Calculated properties

crystal	space group	functional	volume [Å³ per atom]	experimental value
magnesium sulphide	F-43m	DFT (r2SCAN)	23	MgS (Fm-3m): volume 17.61 Å³/atom (diffraction)